Computed values

MACE-MPA-0 (machine-learned potential) predicts that Co₂BaF₆ [P3̄1m] (uniaxial [112̄0] strain of +2.4%, laterally clamped) has a softest optical mode frequency at q = 0 (negative if unstable) of 80.80 1/cm.
PBEsol gives Al₅P₃As₂ [Imm2] (under an applied pressure of 2 GPa) a softest optical mode frequency at q = 0 (negative if unstable) of 76.79 1/cm, an average lattice thermal conductivity at room temperature of 35.66 W/m-K and an isotropic average of the lattice thermal conductivity tensor at room temperature in the absence of isotopic disorder of 35.66 W/m-K.
SOGGA gives Ta₂Ge [I4/mmm] a softest optical mode frequency at q = 0 (negative if unstable) of 166.7 1/cm.
PET-OMAD-S (machine-learned potential) predicts that Ni₂Ti [Fd3̄m] (under uniaxial strain of +1.6% in the [001] direction) has a softest optical mode frequency at q = 0 (negative if unstable) of 28.59 1/cm.
r2SCAN predicts that CoPdO₂ delafossite (under uniaxial strain of +1.5% in the [0001] direction) has a softest optical mode frequency at q = 0 (negative if unstable) of 159.5 1/cm, a phonon resistivity ρph perpendicular to c at room temperature of 3.311 μΩ·cm, a c-axis electron-phonon resistivity at room temperature of 874.8 μΩ·cm, a total EPC strength λ of 0.059 and a mean free path of electrons at room temperature of 47.84 nm. Experimentally, unstrained CoPdO2 (R-3m) has a resistivity of 1070 μΩ cm (single crystal, along c, 300 K). Experimentally, unstrained CoPdO2 (delafossite, R-3m) has a resistivity of 2.6 μΩ cm (in the basal plane, 300 K, transport).
MACE-MPA-0 (machine-learned potential) predicts that PdIn2 [I4/mcm] (-1.6% biaxial strain in the (100) plane) has a softest optical mode frequency at q = 0 (negative if unstable) of 64.55 1/cm.
HSE06+D3(BJ) predicts that Ga₅In₃Se₅S₃ [P3m1] (under an applied pressure of 4 GPa) has a softest optical mode frequency at q = 0 (negative if unstable) of 21.89 1/cm.
HSE06 gives PbZnAg₂Te₄ [I4̄2m] (under an applied pressure of 3 GPa) a softest optical mode frequency at q = 0 (negative if unstable) of 24.18 1/cm.
PBEsol gives Ag₄SrBaGe₂Si₂ [Amm2] a softest optical mode frequency at q = 0 (negative if unstable) of 54.45 1/cm.
PBEsol predicts that ZnNa₄As₂ [R3̄m] has a softest optical mode frequency at q = 0 (negative if unstable) of 35.08 1/cm.
SevenNet-0 (machine-learned potential) predicts that RhCuAl [P-3m1] has a softest optical mode frequency at q = 0 (negative if unstable) of 92.51 1/cm.
r2SCAN predicts that Al₂GaY₃N₆ [P3m1] has a softest optical mode frequency at q = 0 (negative if unstable) of 40.56 1/cm.
MACE-MPA-0 (machine-learned potential) gives TiWCoCu [Pmmm] a softest optical mode frequency at q = 0 (negative if unstable) of 81.42 1/cm.
r2SCAN+rVV10 predicts that Ge₂As₂Te₅ [P3̄m1] (under uniaxial strain of -2.25% in the [112̄0] direction) has a softest optical mode frequency at q = 0 (negative if unstable) of -76.30 1/cm.
PBEsol gives InAl₃AsBi₃ [Amm2] (with the lattice vectors of InAl₃AsSb₃) a softest optical mode frequency at q = 0 (negative if unstable) of 18.26 1/cm.
r2SCAN gives wurtz-stannite ZnAg₂SiS₄ (biaxial ε∥ = +1%, (001) plane) a softest optical mode frequency at q = 0 (negative if unstable) of 34.66 1/cm, a mean clamped-ion dielectric constant of 5.776 and a n∞ (orientational average) of 2.403.
MACE-MPA-0 (machine-learned potential) predicts that ZnCuHf₄ [P4/mmm] has a softest optical mode frequency at q = 0 (negative if unstable) of 60.48 1/cm.
r2SCAN predicts that ZnAu₂GeTe₂Se₂ [P1] has a softest optical mode frequency at q = 0 (negative if unstable) of 34.08 1/cm.
r2SCAN gives AlGaZn [F4̄3m] a softest optical mode frequency at q = 0 (negative if unstable) of 162.2 1/cm, a total EPC strength λ of 0.565 and a mean free path of electrons at room temperature of 10.84 nm.
PBEsol gives PdZn2 [Fm-3m] a softest optical mode frequency at q = 0 (negative if unstable) of 155.9 1/cm.
PBEsol gives VTlK₂Se₄ [I4̄2m] (under uniaxial strain of +2% in the [001] direction) a softest optical mode frequency at q = 0 (negative if unstable) of 43.39 1/cm.
Stillinger-Weber (force field) predicts that Cd2Hg2SSe2Te [Amm2] has a softest optical mode frequency at q = 0 (negative if unstable) of 49.90 1/cm.
r2SCAN gives Ga6P2As3Sb [P-4m2] a softest optical mode frequency at q = 0 (negative if unstable) of 50.80 1/cm.
PBEsol gives Mg2Cd2Hg2TeS5 [C2] (+3% uniaxial strain along [010], other dimensions held) a softest optical mode frequency at q = 0 (negative if unstable) of 22.69 1/cm.